Calculations on infinite-layer CaCoO2 in P4/mmm with MACE-MPA-0 (machine-learned potential) yield a volume of 12.3 Å³/atom.

Calculations on CaBiI in Fmmm (at 2 GPa) with DFT-PBE yield a volume of 32.4 Å³/atom.

With CHGNet 0.3.0+D3(BJ) (machine-learned potential), we obtain for Hf1 O4 Sn1 in Cmmm (+0.8% isotropic strain within the (001) plane) a volume of 12.6 Å³/atom.

Calculations on PdTe2 in Pa-3 with optB88-vdW yield a volume of 26.1 Å³/atom. As measured, PdTe2 (P-3m1) has a volume of 23.90 Å³/atom (113 K, diffraction).

With DFT (LDA), we obtain for TiSe2 in P42/nmc (at 4 GPa) a volume of 19.3 Å³/atom. Measurements on TiSe2 (P-3m1) at ambient pressure find a volume of 21.60 Å³/atom (diffraction).

Calculations on Hf3ZrO8 in P-4m2 (+2% biaxial strain in the (100) plane) with DFT-PBE yield a volume of 11.6 Å³/atom.

Calculations on Al1 Ca1 Ge1 in P-6m2 with DFT (r2SCAN) yield a volume of 22.8 Å³/atom.

With DFT-PBEsol, we obtain for Mn2Cu2GeSb in Pmm2 (+2% biaxial strain in the (100) plane) a volume of 15.0 Å³/atom.

Calculations on PdNi in P-3m1 with DFT-PBE yield a volume of 13.4 Å³/atom.

With DFT-PBEsol, we obtain for C15 HfV2 a volume of 15.7 Å³/atom. Experiment gives HfV2 (Fd-3m) a volume of 16.80 Å³/atom (diffraction).

Calculations on Ge2 Ni6 P1 in P-62m (at 2 gigapascals) with DFT-PBEsol yield a volume of 11.2 Å³/atom.

Calculations on Lu1 Te2 in P4/nmm with SevenNet-l3i5 (machine-learned potential) yield a volume of 28.2 Å³/atom.

With DFT-PBE, we obtain for Mg2 O3 Zn1 in P-3m1 (-1.5% uniaxial strain parallel to [0001]) a volume of 9.8 Å³/atom.

Calculations on Co2 Mn3 Ni1 in P4/mmm (-0.8% isotropic strain within the (001) plane) with DFT-PBE yield a volume of 11.8 Å³/atom.

Calculations on α-Ta2C in P-3m1 with PW91 yield a volume of 14.0 Å³/atom. In the lab, Ta2C (P-3m1) shows a volume of 13.77 Å³/atom (293 K, diffraction).

With r2SCAN+D3(BJ)-ATM, we obtain for Br8 P1 Ta1 in P2/m a volume of 29.3 Å³/atom.

Calculations on Li2 Se2 V1 in P-4m2 with DFT-PBEsol yield a volume of 20.5 Å³/atom.

With DFT-PBEsol, we obtain for Na4FeO3 in Cc (spins ferromagnetic) a volume of 14.8 Å³/atom. Measurements on Na4FeO3 (Cc) find a volume of 14.99 Å³/atom (diffraction).

With DFT-PBE, we obtain for Fe1 Nb1 O6 Pb2 in Amm2 a volume of 13.4 Å³/atom.

Calculations on half-Heusler TiNiSn with DFT-PBE yield a volume of 17.5 Å³/atom. As measured, it has a volume of 17.47 Å³/atom (diffraction).

Calculations on ordered Ba0.2Sr0.8 in R-3m with rev-vdW-DF2 yield a volume of 56.0 Å³/atom.

With DFT-PBEsol, we obtain for Al5 N6 Y1 in P3m1 a volume of 11.5 Å³/atom.

With DFT-PBE, we obtain for N8 Nb4 Ta3 Zr1 in P3m1 (-0.5% isotropic strain within the (0001) plane) a volume of 10.8 Å³/atom.

Calculations on ordered Hf0.5Zr0.5C in P4/mmm with PET-OMat-S (machine-learned potential) yield a volume of 12.8 Å³/atom.